Computed values

DFT (PBE) run on pyrite-type OsS2, (001)-oriented surface, film 8.5 angstroms in thickness finished: surface energy σ = 1.3 J/m²
optB86b-vdW run on Sn3SiGe4 (R3) (remark: doubtful: it includes the strain energy of another functional's geometry) finished: E_mix (ref. Sn3Ge5 and Sn3Si5, both R3) = -4.907 meV per atom
DFT (PBEsol) run on Cu5Ag3 (I4/mmm) finished: transverse sound velocity v_t of the polycrystalline aggregate = 2.184 km s⁻¹, Debye temperature from elastic wave velocities = 307.6 K
DFT-LDA run on InTlCs2F6 (Fm-3m) finished: calculated density = 5.953 g/cm^3, average nearest-neighbour interatomic distance = 2.346 angstrom, a-axis lattice constant = 9.205 angstrom, average bond length from Tl to its 6 closest atoms = 2.547 angstrom, average bond length from In to its 6 closest atoms = 2.056 angstrom
PET-OMat-S (machine-learned potential) run on TiLa2PbO6 (R-3), Bi-on-Ti substitution, substitution level 1/4 finished: substitution energy E_sub = 7.1 eV
DFT (PBE) run on Li2CrO3 (C2/c), (001) surface, 9.3 Å film finished: CBM depth below vacuum = 3.4 eV
r2SCAN meta-GGA run on Ga3InSb4 (Amm2), neutral native Ga interstitial, 32-atom supercell, referenced to the pure elements (remark: doubtful) finished: formation enthalpy = 1.8 eV
DFT (PBEsol) run on Al4In2N5P (P3m1) finished: a-axis lattice constant = 3.352 angstrom, lattice parameter c = 16.59 angstrom
LDA (VWN) run on SnZrS4 (C2/m), atomically thin sheet, 1-layer finished: computed smallest valence-to-conduction band gap at the same k-point = 0.753 eV
DFT (PBEsol) run on Sb, film, in (0001) orientation,, thickness ~7 Å, As replacing the outermost Sb atoms finished: work function Φ = 5.0 eV
DFT (PBEsol) run on scheelite-type HfSiO4 (I41/a), (001) surface, 10.5 Å film (remark: doubtful: it includes the strain energy of another functional's geometry) finished: surface energy σ = 1.2 J/m²
PBE+D3(BJ) run on BiIr2NbS8 (Pmn21), sheet, 2 layers (remark: doubtful) finished: valence band maximum below the vacuum level = 5.6 eV
revTPSS run on TiSnTe4 (P3m1) finished: density of states within about 0.4 eV of the Fermi energy = 0.563 states/eV per atom
DFT (PBEsol) run on TiTaSi2 (P-6m2), neutral Ta vacancy, 36-atom cell, from the pure elements (remark: doubtful) finished: formation enthalpy = 2.1 eV
HSEsol run on wurtzite CdO, (11-20)-oriented surface, film 7.3 angstroms in thickness finished: computed bandgap = 1.9 eV [experiment: CdO (Fm-3m): optical gap 2.3 eV (undoped)]
DFT (PBE) run on zinc-blende ZnS (F-43m) finished: a-axis lattice constant = 5.440 angstrom, calculated density = 4.020 g/cm^3, average nearest-neighbour interatomic distance = 2.356 angstrom, shortest interatomic distance d_min = 2.356 angstrom [experiment: a = 5.409 Å (cubic), density 4 g/cm³ (sphalerite, natural, 1.18 wt% Fe)]
DFT (PBE) run on Bi2O2Se (I4/mmm), neutral vacant Se site, periodic cell with 25 atoms finished: computed largest energy gap near the Fermi level = 0.532 eV, computed energy of the lowest unoccupied state relative to the highest occupied state = 0.000 eV
LAK run on IrAg (P4/mmm) (remark: doubtful) finished: volume per atom = 17 Å3/atom
DFT (PBEsol) run on Al2LiNaO4 (C2/m) (remark: doubtful) finished: hole effective mass m_h* harmonically averaged over directions = 2.342 m_0
SevenNet-0 (machine-learned potential) run on TiZrSi4 (F222) finished: formation energy per atom = -0.6 eV atom⁻¹
MACE-MPA-0+D3(BJ) (machine-learned potential) run on TiHfO4 (P21/m) (remark: doubtful) finished: formation energy per atom = -3.4 eV atom⁻¹ [experiment: TiHfO4 (orthorhombic alpha-PbO2 type, disordered, Pbcn): formation enthalpy -2034 kJ/mol, or -3.513 eV/atom (powder, 298 K, oxide-melt solution calorimetry with tabulated oxide enthalpies)]
PET-OMAD-S (machine-learned potential) run on rock-salt SnSe (Fm-3m), (110) surface, 10.5 Å film finished: surface energy σ = 0.5 J/m²
MACE-MPA-0 (machine-learned potential) run on IrRhO4 (Cmmm) finished: modulus of rigidity (Hill average) = 73.42 GPa, Hill Young's modulus E_H = 198.1 GPa
RPBE run on Co2Zr (Fd-3m) finished: density of states within about 0.4 eV of the Fermi energy = 1.244 states/eV per atom
r2SCAN+rVV10 run on Al9NbTaTi (Cm) (remark: doubtful: it includes the strain energy of another functional's geometry) finished: formation energy per atom = -0.4 eV atom⁻¹
MACE-MPA-0+D3(BJ) (machine-learned potential) run on Ti2LaKO6 (I-42m) finished: volume per atom = 12 Å3/atom
PBE+D3(BJ) run on 4H-SnSe2 (P63mc), In substituting for Sn, under -3% of biaxial strain in the (0001) plane, 1 in 8 finished: a-axis lattice constant = 3.724 angstrom, lattice parameter c = 12.32 angstrom, average bond length at the dopant site (6 nearest neighbors) = 2.731 angstrom, ΔV/V (per-atom volumes) = -0.098 %
rev-vdW-DF2 run on Li2LuIn (Fm-3m), (110) surface, 9.6 Å film finished: work function Φ = 3.4 eV
DFT-LDA run on wurtzite AlN (P63mc) finished: formation energy per atom = -1.7 eV atom⁻¹ [experiment: formation enthalpy -76.1 kcal/mol (298 K, dissociation pressure)]
rev-vdW-DF2 run on 3R-MoTe2, atomically thin sheet, 1-layer finished: formation energy per atom = -0.1 eV atom⁻¹
DFT (PBE) run on TaRhTe3S, sheet finished: alloy formation energy referenced to the corresponding TaRhTe4 and TaRhS4 sheets = -33.84 meV per atom
MACE-MPA-0+D3(BJ) (machine-learned potential) run on Sn2GeSiO8 (C2), neutral vacant O site (next to 1 Ge), 24-atom supercell, referenced to the pure elements finished: formation enthalpy = 3.8 eV